Computed values

formula & symmetry & case & functional & result & experiment \\
\hline
Cu2BeSiSe4 & I-42m & - & DFT-r2SCAN & B$_0$ 76 GPa & - \\
monoclinic Zn$_2$(BO$_3$)(OH) & P2$_1$ & - & r²SCAN+rVV10 & E$_{form}$ -1.85 eV per atom & formation enthalpy = -3030 kJ/mol for Zn4B2H2O8, or -1.963 eV/atom (powder, solution calorimetry in hydrochloric acid) \\
Ti4As2O11 & C2/c & - & derived from a search for surface states (r²SCAN) & fraction of the bulk semilocal band gap retained at the surface 82 % & - \\
Mn5Si3-type Y$_5$Si$_3$ & - & Pb at infinite dilution & DFT-r2SCAN & enthalpy of solution of Pb substituting for Si -1.73 eV; solution energy of Pb on the Si site at saturation 0.25 eV; ΔV per Pb-for-Si substitution 12.1 Å³; Pb–vacancy binding energy for Pb on the Si site 0.03 eV & - \\
thortveitite-type Mn$_2$V$_2$O$_7$ & - & - & r²SCAN+U+rVV10 & highest magnetic moment on any atom 4.11 μ_B; saturation magnetisation μ_0M_s 0.84 T; energy gain of the FM state over the most stable alternative spin configuration 1 meV per magnetic atom & Mn2V2O7 (alpha, triclinic, P-1): ordered moment = 5.19 μB (single crystal, for Mn, 4 K, single-crystal neutron diffraction refinement) \\
monoclinic Cd$_2$Ge$_2$AsP$_3$(210) slab & C2 & - & r²SCAN+rVV10 & specific surface energy 0.85 J m⁻² & - \\
hexagonal KCuSe & P6$_3$/mmc & - & r²SCANh & computed direct gap E$_g$^dir 1.26 eV; computed fundamental gap including spin–orbit effects 1.24 eV; ρ 4.18 g cm⁻³; formation energy with respect to competing phases -12 meV per atom & - \\
orthorhombic BaIn$_2$Sb$_4$ & Pnma & element: Sb & r²SCAN+rVV10 & ¹²¹Sb Mössbauer IS range among sites 3.21 mm/s; ¹²¹Sb quadrupole coupling constant 16.42 mm/s & - \\
Nb4Pt & C2/m & - & DFT-r2SCAN & total magnetic moment per atom 0.00 μB per atom & - \\
tetragonal Ni$_{15}$Cu$_4$Ga & P4/mmm & - & DFT-r2SCAN & E$_{form}$ -0.01 eV per atom & - \\
monoclinic CdP$_4$ & P2$_1$/c & - & DFT-r2SCAN & atomic volume 20.7 Å³ per atom & volume = 20.67 Å³/atom (diffraction) \\
monoclinic Li$_4$NiFe$_3$(PO$_4$)$_4$ & Pm & - & r²SCAN+U & highest magnetic moment on any atom 3.45 μ_B; saturation magnetisation μ_0M_s 0.08 T; energy gain of the FM state over the most stable alternative spin configuration -12 meV per magnetic atom & - \\